| Compound | Space group | Case | Theory | Remark | Result | experiment |
|---|---|---|---|---|---|---|
| Ba2MgH6 | Fm-3m | - | HSE06 | - | calculated minimum direct band gap 3.361 eV | - |
| ordered In₀.₈Ga₀.₂P | I-4, No. 82 | - | HSE03 | - | calculated minimum direct band gap 1.423 eV | In0.8Ga0.2P (alloy, F-43m): band gap 1.54 eV (single crystal, 300 K, direct, absorption) |
| AgInS2 | Pna21 | (100) surface, 3.5 Å film | PBEsol | - | calculated minimum direct band gap 1.742 eV | bulk AgInS2 (Pna21): band gap 1.98 eV (300 K, polarized electroreflectance) |
| PbTe₂(001) surface | Pa-3, No. 205 | 15.3 Å film | HLE16 | - | calculated minimum direct band gap 1.073 eV | - |
| Pb₃S₂Se | C2/c, No. 15 | - | LDA | - | calculated minimum direct band gap 0.343 eV | - |
| ordered GaTe₀.₅Se₀.₅ | C2/m, No. 12 | sheet, 3 layers | PBEsol+D3(BJ) | - | calculated minimum direct band gap 0.850 eV | GaTe0.5Se0.5 (alloy, monoclinic, C2/m): band gap 1.8 eV (nanostructure, photoluminescence) |
| SrZnO₂ | Pna2₁, No. 33 | - | HISS | - | calculated minimum direct band gap 4.483 eV | SrZnO2 (Pnma): band gap 3.95 eV (nanostructure, optical absorption edge) |
| NbSe₂IBr | P-1, No. 2 | - | HSE06+D3(BJ) | - | calculated minimum direct band gap 1.822 eV | - |
| KTlCl₂(110) surface | Fm-3m, No. 225 | 10.6 Å film | r²SCAN | - | calculated minimum direct band gap 4.263 eV | - |
| HfTi2GeO8 | Immm | - | HISS | - | calculated minimum direct band gap 4.304 eV | - |
| B2NP | R3m | (11-20) surface, 7.3 Å film | HSE06 | - | calculated minimum direct band gap 1.887 eV | - |
| ordered Mg₀.₈Zn₀.₂Se | I-4m2, No. 119 | - | HSE06 | - | calculated minimum direct band gap 3.273 eV | - |
| BaCu2HfSe4 | I222 | - | HSE06 | - | calculated minimum direct band gap 2.322 eV | - |
| CaTl₂Br₄(001) surface | C2/m, No. 12 | 15.8 Å film | HSE06 | - | calculated minimum direct band gap 4.414 eV | - |
| Fr₂RbNbTe₄(100) surface | I-42m, No. 121 | 13.8 Å film | HSE06 | doubtful: the cells may differ in a second way, such as a distortion that only some of them made, so their differences needn't come from the stated change | calculated minimum direct band gap 1.798 eV | - |
| Mo₃S₂SeTe₃ | Cm, No. 8 | - | HISS | - | calculated minimum direct band gap 1.753 eV | - |
| BiInO3 | R3c | (11-20) surface, 11.7 Å film | HISS+SOC | - | calculated minimum direct band gap 3.984 eV | - |
| MgCN₂ | R-3m, No. 166 | - | HISS | - | calculated minimum direct band gap 6.479 eV | - |
| CdHg2ZnS4 | P3m1 | (11-20) surface, 8.1 Å film | PBEsol | - | calculated minimum direct band gap 1.345 eV | - |
| ordered In₀.₄Ga₀.₄Al₀.₂Sb | I-4m2, No. 119 | - | PBEsol | doubtful: the gap is so narrow that the bands may be crossed or inverted | calculated minimum direct band gap 0.036 eV | - |
| Y₂S₂Se(100) surface | Immm, No. 71 | 12.0 Å film | LDA | - | calculated minimum direct band gap 1.413 eV | - |
| ordered Mg₀.₅Hg₀.₅S(010) surface | Pna2₁, No. 33 | 8.1 Å film | HSE12s | - | calculated minimum direct band gap 3.062 eV | - |
| ordered In₀.₇₅Ga₀.₂₅Se | Cm, No. 8 | sheet, 2 layers | HISS+SOC | - | calculated minimum direct band gap 2.150 eV; hole effective mass (harmonic mean over directions) 6.543 mₑ | - |
| SnZnS₂ | P6₃mc, No. 186 | - | LDA | - | calculated minimum direct band gap 1.329 eV | - |